Calculations on the (11-20) surface of WZ aluminium arsenide (16.2 Å slab) with DFT-PBE yield a mean distance to the closest neighbouring atom of 2.461 Å, a slab thickness d between the centres of the outermost atoms of 14.57 Å and a smallest interatomic separation of 2.421 Å.

With DFT (r2SCAN), we obtain for the (0 1 0) surface of ordered Ge0.5Si0.5O2 (space group Cmmm) (9.2 Å slab) a surface energy of 1.36 J m⁻².

With DFT-PBE, we obtain for BiSbSe3 (space group Pnma) a mean atomic volume of 30.3 Å³/atom.

With r2SCAN+rVV10, we obtain for a nanosheet of Mo3S4SeTe (space group Cm) (number of layers: 1) (remark: doubtful: it includes the strain energy of another functional's geometry) a ΔH_f of -0.80 eV atom⁻¹.

With DFT-PBEsol, we obtain for WSiC2 (space group R3m) (remark: without LO-TO splitting) a highest phonon wavenumber at q = 0 (without LO–TO splitting) of 781 cm^-1.

With optB88-vdW, we obtain for the (010) surface of ZrTiSi2 (space group Pmc21) (10.4 Å film) a work function φ of 4.06 eV.

With MACE-MPA-0 (machine-learned potential), we obtain for a neutral W vacancy (site 1 of 2) in WMo3N2 (space group Pmm2) (24-atom cell, from the pure elements) a formation enthalpy of 0.93 eV.

With MS2, we obtain for Cd6S5Se (space group P1) a hole eff. mass (directional harmonic avg.) of 0.398 m_0.

With HSE06@PBE, we obtain for Cd2SeTe (space group P-4m2) a calculated largest spacing between adjacent energy levels near the Fermi level of 1.174 eV and a calculated energy gap between occupied and unoccupied states of 1.174 eV.

As measured, undoped MgTe (β, wurtzite, P63mc) has a band gap of 3.49 eV (direct). Calculations on a neutral Te vacancy in wurtzite MgTe (space group P63mc) (36-atom cell) with HSEsol yield a calculated largest spacing between adjacent energy levels near the Fermi level of 1.944 eV and a calculated energy gap between occupied and unoccupied states of 1.944 eV.

In the lab, GeFe2O4 (Fd-3m) shows a density of 5.55 g/cm³ (spinel) and a = 8.411 Å (spinel). With DFT-PBEsol, we obtain for spinel GeFe2O4 a volumetric mass density of 5.682 g/cm^3, a mean distance to the closest neighbouring atom of 1.875 Å, an a-axis length of 8.342 Å and an average distance between Ge and its 4 nearest neighbours of 1.786 Å.

With PET-OMat-S (machine-learned potential), we obtain for an Ag substitutional on Cd in defect chalcopyrite cadmium aluminum selenide (1 of 5 replaced) a substitution energy E_sub of 1.25 eV.

Calculations on the (0 1 0) surface of monoclinic indium orthotantalate (5.8 Å slab) with HSE06@PBE yield a valence band maximum below the vacuum level of 8.39 eV.

Calculations on the (010) surface of Hf2V2CN3 (space group C2/m) (7.7 Å film) with DFT (r2SCAN) yield a work function φ of 3.63 eV.

With DFT-PBE, we obtain for the (1 0 0) surface of cobalt nickel silicide (CoNiSi2) (space group Pmn2_1) (6.3 Å slab) a mean distance to the closest neighbouring atom of 2.228 Å, a slab thickness d between the centres of the outermost atoms of 4.574 Å and a smallest interatomic separation of 2.193 Å.

With DFT-PBEsol, we obtain for a thin (110)-oriented layer of iron rhodium (thickness: approx. 8 Å) a DOS within ~0.2 eV of E_F of 0.879 states/eV per atom, a degree of spin polarisation around E_F of -53.57 % and a max. atomic spin moment m_s of 3.184 μB.

Calculations on a neutral Pt vacancy (next to 4 Pt and 6 Si) in titanium platinum silicide (TiPtSi2) (space group Pm) (32 atoms per supercell) with DFT-PBEsol yield a DOS within ~0.4 eV of E_F of 0.639 states/eV per atom.

Calculations on the (100) surface of Co2GeSi (space group P21) (9.0 Å film) with SevenNet-0 (machine-learned potential) yield a surface energy of 0.94 J m⁻².

Calculations on a nanosheet of SnSSe (space group Cm) (number of layers: 1) with r2SCAN+D3(BJ) yield a mean distance to the closest neighbouring atom of 2.615 Å, a vertical height h between the lowest and highest atoms of 3.269 Å, an a-axis length of 3.741 Å and a b lattice parameter of 19.39 Å.

When InN (P63mc) is measured, the volume is 15.39 Å³/atom (diffraction). With DFT (r2SCAN), we obtain for InN (space group F-43m) a mean atomic volume of 15.6 Å³/atom.

With EAM (force field), we obtain for the Co-Pd-Ni compound CoPd2Ni3 (space group Amm2) a mean atomic volume of 12.4 Å³/atom.

Calculations on pyrite-type platinum diarsenide with DFT-PBE yield a calculated energy gap between occupied and unoccupied states of 0.060 eV.

Calculations on the (0 1 0) surface of ordered Hf0.5Zr0.5O2 (space group P2_1/m) (3.6 Å slab) with DFT-PBEsol yield a calculated band gap of 3.57 eV.

Calculations on the (001) surface of FeB-type TiSi (space group Pnma) (5.0 Å film) with DFT-PBE yield a work function φ of 4.30 eV.

With DFT-PBE, we obtain for the Mn-Al compound Mn2Al5 (space group P4/mbm) a net spin moment of 0.55 μB per atom.

With DFT (r2SCAN), we obtain for a neutral Ta vacancy in tantalum niobium oxide (TaNbO5) (space group Cm) (28-atom simulation cell, with respect to the elemental phases) (remark: doubtful: it includes the strain energy of another functional's geometry) a formation enthalpy of 19.15 eV.

With DFT-PBEsol, we obtain for yttrium aluminum scandium nitride (YAlSc8N10) (space group Cmmm) an average distance between Al and its 6 nearest neighbours of 2.211 Å.

Calculations on the (1 0 0) surface of ordered Mg0.2Zn0.8S (space group I-4) (4.3 Å slab) with DFT-PBE yield a valence band maximum below the vacuum level of 6.34 eV.

Calculations on the (100) surface of NaLaTi2O6 (space group I-42m) (5.5 Å film) with PET-MAD-S 1.6 (machine-learned potential) yield a surface energy of 1.01 J m⁻².

With DFT (r2SCAN), we obtain for hafnium vanadium oxide (HfVO4) (space group Pc) an a-axis length of 4.865 Å, a b lattice parameter of 4.911 Å, a c of 5.314 Å, a volumetric mass density of 7.718 g/cm^3, a mean distance to the closest neighbouring atom of 1.895 Å and a conventional-cell β of 96.01 deg.

With DFT-PBEsol, we obtain for the (11-20) surface of ordered Ga0.5Al0.5N (space group R3m) (9.4 Å slab) a surface energy of 2.18 J m⁻².

With DFT-PBE, we obtain for the (0 0 1) surface of Sr-Ag-Hg compound SrAg2Hg (space group Cmcm) (11.3 Å slab) a surface energy of 0.63 J m⁻².